Compound & Symmetry & Case & Theory & Volume [A^3/atom] & experiment \\
\hline
Zn$_2$BiBr & #166 & - & r2SCAN & 24.8 & - \\
TiGeSi$_2$N$_4$O$_2$ & #1 & uniaxial [010] strain of -1.2% & PBEsol & 13.2 & - \\
ordered AlP$_{0.8}$As$_{0.2}$ & #82 & - & PBEsol & 20.9 & - \\
Sr$_2$ZrTiO$_6$ & #99 & - & r2SCAN+rVV10 & 13.1 & - \\
Ti4S2Se3Te3 & P3m1 & - & rVV10 & 24.0 & - \\
K$_6$CdTe$_4$ & #186 & - & PBE & 41.7 & - \\
InAl$_3$PAs$_3$ & #6 & - & PET-OMAD-S (machine-learned potential) & 23.4 & - \\
rock-salt BaSe & #225 & pressurized to 1 GPa & AM05 & 35.0 & BaSe (Fm-3m) at ambient pressure: volume = 35.94 Å³/atom (diffraction) \\
ordered MoGe$_{0.5}$Sn$_{0.5}$ & #187 & pressurized to 4 GPa & PBEsol & 16.5 & - \\
ScCo$_2$Ge$_2$ & #57 & - & PBE & 14.1 & - \\
Mo3VS7Se & P3m1 & -1.5% biaxial strain in the (0001) plane & rev-vdW-DF2 & 17.5 & - \\
trigonal Li$_2$ZrF$_6$ & - & - & r2SCAN & 10.9 & volume = 11.09 Å³/atom (diffraction) \\